DFT results

Q: What does r²SCAN give for ScCu2In3 (P6/mmm)?
A: The calculated energy gap is 0.0 eV.

Q: What does B3PW91 give for Ca2PbS3 (P-3m1)?
A: The calculated energy gap is 3.3 eV.

Task: estimate the GGA-PBEsol result for Cd4SnSiO8 (I-4) (lattice fixed to that of Zn4SnSiO8).
Answer: calculated energy gap 0.7 eV

Task: estimate the r²SCAN result for MgWO4 (P21/c).
Answer: calculated energy gap 5.7 eV
Experiment gives MgWO4 (P2/c) an optical gap of 4.17 eV (at an unstated temperature, by ultraviolet–visible spectroscopy, on a sample made by solid-state reaction).

Task: estimate the DD-RSH-CAM result for CaAl2Ge2O8 (P-3).
Answer: calculated energy gap 8.3 eV

Task: estimate the HISS result for MnGaSi (I4/mmm).
Answer: calculated energy gap 0.0 eV

Task: estimate the LDA result for ZrRu2Sn (Fm-3m) (-0.5% equibiaxial strain in (001)).
Answer: calculated energy gap 0.0 eV

Task: estimate the r²SCAN+D4 result for InGaBi2S2 (Cm) (strained +1.12% in shear between [001] and [010]).
Answer: calculated energy gap 0.6 eV

Q: What does r²SCAN give for LuCuCd (P6_3/mmc)?
A: The calculated energy gap is 0.0 eV.

Q: What does HSE06 give for NaCa2InCl6 (R3)?
A: The calculated energy gap is 4.5 eV.

Q: What does HSE06 give for Al4N3P (P-43m) (at 16 gigapascals)?
A: The calculated energy gap is 0.4 eV.

Q: What does r²SCAN give for Ba3Sr3SSe3Te2 (Cm)?
A: The calculated energy gap is 2.1 eV.

Task: estimate the HSE06 result for MoSe2 (molybdenum diselenide) (Pa-3).
Answer: calculated energy gap 0.0 eV
As measured, MoSe2 (2H, P63/mmc) has a band gap of 1.1 eV (indirect, bulk).

Task: estimate the SCAN+rVV10 result for V4CrMn (P4/mmm).
Answer: calculated energy gap 0.0 eV

Q: What does N12-SX give for cinnabar-type mercuric oxide?
A: The calculated energy gap is 2.7 eV.
Measurements on HgO (Pnma) find a band gap of 2.19 eV (powder, photoconductivity).

Q: What does mBEEF give for Fe4Pt5 (I4/mmm)?
A: The calculated energy gap is 0.0 eV.

Task: estimate the HSE06 result for InAlPAs (R3m) (+0.5% equibiaxial strain in (0001)).
Answer: calculated energy gap 2.0 eV

Task: estimate the WC result for Au3Ag (Fmmm).
Answer: calculated energy gap 0.0 eV

Task: estimate the GGA-PBEsol result for K2Li2ThO4 (C2/m) (-0.75% equibiaxial strain in (001)).
Answer: calculated energy gap 3.1 eV

Task: estimate the DD-RSH-CAM result for Mg2NCl (magnesium nitride chloride) (R-3m).
Answer: calculated energy gap 4.5 eV

Task: estimate the HSE06 result for Ge2BiGaTe5 (Cm).
Answer: calculated energy gap 0.8 eV

Task: estimate the DSH result for Mg3ZnS4 (I-42m).
Answer: calculated energy gap 5.1 eV

Q: What does HSE06 give for Pb4Se2STe (Cmmm)?
A: The calculated energy gap is 0.7 eV.

Q: What does HSE06 give for Mg5SeTe4 (I-4m2) (-3% biaxial strain in the (001) plane, other dimensions held)?
A: The calculated energy gap is 3.2 eV.

Task: estimate the optB88-vdW result for TiIr (Cmmm).
Answer: calculated energy gap 0.0 eV
Experiment gives TiIr (phase not stated) a band gap of 0 eV (a metal, no gap).

Task: estimate the PBEsol+D3 result for Al2AsSb (P3m1) (-0.5% biaxial strain in the (0001) plane).
Answer: calculated energy gap 0.4 eV

Task: estimate the HSE12s+SOC result for NbWAl (Imma).
Answer: calculated energy gap 0.0 eV

Task: estimate the HSE06 result for SrBi2O6 (P-31m) (+1.5% equibiaxial strain in (10-10)).
Answer: calculated energy gap 2.9 eV
In the lab, unstrained SrBi2O6 (P-31m) shows an optical gap of 2.0 eV (diffuse reflectance).

Q: What does r²SCAN+SOC give for GePbCSn (Cc) (at 5 gigapascals)?
A: The calculated energy gap is 0.0 eV.

Q: What does HSE06 give for Mg2Hg2Se3Te (R3m) (on the lattice of Cd2Hg2Se3Te)?
A: The calculated energy gap is 0.8 eV.

Q: What does HISS+SOC give for NaIn3P2Te2 (P-4m2) (lattice fixed to that of AgIn3P2Te2)?
A: The calculated energy gap is 1.8 eV.

Task: estimate the HISS result for BaAgBiSeS2 (Pm).
Answer: calculated energy gap 2.2 eV